Calculated properties

r2SCAN meta-GGA run on Y₃InN₄ in R3̄m finished: isotropic shear modulus μ (Hill approximation) = 104.1 GPa, Hill-averaged Young's modulus = 259.8 GPa, C11 = 332.7 GPa, C12 = 101.8 GPa, C13 = 87.35 GPa
r2SCAN meta-GGA run on Hf5C4N in R-3m, +2.4% biaxial strain in the (0001) plane finished: electronic DOS in a window of about ±0.2 eV centered on the Fermi energy = 0.135 states/eV per atom, mean in-plane stress (negative in compression) = 12.89 GPa
PBE+D3(BJ) run on ordered SnS₀.₅Se₁.₅ in P3m1 finished: average volume per atom = 23.6 Å^3/atom
WC run on PbCd₂SSe₂ in P3̄m1, (0001) in-plane biaxial strain of +3.6%, no out-of-plane cell relaxation finished: calculated Eg = 0.23 eV
optB88-vdW run on SbVC₂, 2D sheet (remark: doubtful) finished: ionization potential (IP) = 5.95 eV
DFT (PBE) run on magnesium phosphide in P3̄m1 finished: hole effective mass (harmonic mean over directions) = 0.304 m0, isotropic shear modulus μ (Hill approximation) = 28.37 GPa, Hill-averaged Young's modulus = 73.51 GPa, C11 = 111.7 GPa, C12 = 49.22 GPa
r2SCAN meta-GGA run on Sb2Ge3O9, sheet finished: CBM depth below vacuum = 1.99 eV
PBE+D3(BJ) run on ordered InSe₀.₅S₀.₅ in R3m, P = 6 GPa finished: average volume per atom = 24.1 Å^3/atom
DFT (PBE) run on NiCoB2 in Pmn21 finished: electronic DOS in a window of about ±0.2 eV centered on the Fermi energy = 0.465 states/eV per atom
DFT (PBEsol) run on Nb₃MoO₈ in C222, uniaxially strained by -1.5% along [001] finished: electronic DOS in a window of about ±0.4 eV centered on the Fermi energy = 0.173 states/eV per atom, strain-induced change in total energy = 2.058 meV/atom, σ (uniaxial, tension positive) = -3.512 GPa
LDA (VWN) run on CaMn2Pb2 in I4/mmm, spins alternating (100) planes finished: electronic DOS in a window of about ±0.4 eV centered on the Fermi energy = 0.702 states/eV per atom, maximum spin magnetic moment on a single atom = 3.557 μ_B
PBE+D3 run on Rb₂LuAgI₆ in Fm3̄m finished: effective mass of electrons = 0.22 m0
SevenNet-0 (machine-learned potential) run on In₃PAsSb in Imm2 finished: average volume per atom = 30.6 Å^3/atom
optB88-vdW run on SbBN2 in P3m1 (remark: doubtful: it includes the strain energy of another functional's geometry) finished: formation energy = 0.36 eV per atom
DFT (PBEsol) run on Sr₂ZrTiO₆ in P4/mmm (remark: doubtful) finished: hole effective mass (harmonic mean over directions) = 1.247 m0
PET-OMat-S (machine-learned potential) run on PbZrS₃ in Pnma finished: formation energy = -1.16 eV per atom
optB88-vdW run on SrC₂N₂Te₂ in C2/c (remark: doubtful: it includes the strain energy of another functional's geometry) finished: formation energy = -0.25 eV per atom
GW (G0W0 from PBE) run on B1 barium selenide, P = 1 GPa finished: calculated min. direct gap = 3.150 eV; vs lab value: BaSe (NaCl structure, Fm-3m) at ambient pressure: smallest direct gap 3.66 eV (2 K, at X)
DFT (PBEsol) run on B1 strontium telluride finished: effective mass of electrons = 0.33 m0
PET-OMat-S (machine-learned potential) run on TaSi4C5 in R3m finished: isotropic shear modulus μ (Hill approximation) = 119.2 GPa, Hill-averaged Young's modulus = 298.6 GPa, C11 = 412.0 GPa, C12 = 95.77 GPa, C13 = 82.73 GPa, C33 = 461.1 GPa
PET-OMat-S (machine-learned potential) run on RuIr in P-6m2, -3% biaxial strain in the (0001) plane finished: strain-induced change in total energy = 54.56 meV/atom, mean in-plane stress (negative in compression) = -22.45 GPa
DFT (PBE) run on CaGaGeH in P3m1, +2% (0001) biaxial strain finished: calculated min. direct gap = 0.351 eV
rev-vdW-DF2 run on Sn₃Ge₅Se₇Te in Pm finished: effective mass of electrons = 0.23 m0
DFT-LDA run on NiAs-type chromium monotelluride, -1.2% (112̄0) biaxial strain finished: average volume per atom = 20.6 Å^3/atom; vs lab value: unstrained CrTe (P63/mmc): volume 21.31 Å³/atom (diffraction)
DFT (PBEsol) run on L10 NiFe in P4/mmm, shear strain of +3.6% between the [110] and [001] directions finished: lowest Γ-point phonon frequency excluding acoustic modes (imaginary reported as negative) = 206.9 cm-1
PBE0@PBE run on tetragonal BiOBr in P4/nmm finished: calculated min. direct gap = 3.987 eV; vs lab value: smallest direct gap 3.0 eV (293 K, optical absorption)
DFT-LDA run on MoCrC₂Se₂ in P2/m finished: electronic DOS in a window of about ±0.2 eV centered on the Fermi energy = 0.490 states/eV per atom
optB86b-vdW run on Cd3MgSe4 in P-43m finished: average volume per atom = 28.3 Å^3/atom
DFT (PBE) run on ordered AlP₀.₅As₀.₅ in C2 finished: lowest Γ-point phonon frequency excluding acoustic modes (imaginary reported as negative) = 97.89 cm-1, ⟨ε∞⟩ = 8.783, n_avg (long-wavelength limit, mean over directions) = 2.964
DFT (PBEsol) run on Ga2AsP in Cm, -1% uniaxial strain along [001] finished: length of lattice vector a = 6.780 angstrom, cell length b = 11.74 angstrom, length of lattice vector c = 6.377 angstrom, mass density = 4.814 g cm⁻³, mean nearest-neighbor separation = 2.371 angstrom, shortest P–neighbor distance in the first coordination shell = 2.341 angstrom
DFT (PBEsol) run on Sc₂InAl₂N₅ in R3̄m, uniaxially strained by +2% along [0001] finished: average volume per atom = 10.5 Å^3/atom
GW (G0W0 from PBE) run on ordered In₀.₂₅Ga₀.₇₅N in P3m1 finished: calculated min. direct gap = 1.245 eV; vs lab value: In0.25Ga0.75N (alloy, P63mc): band gap 2.55 eV (film, 105 nm, 295 K, optical transmission)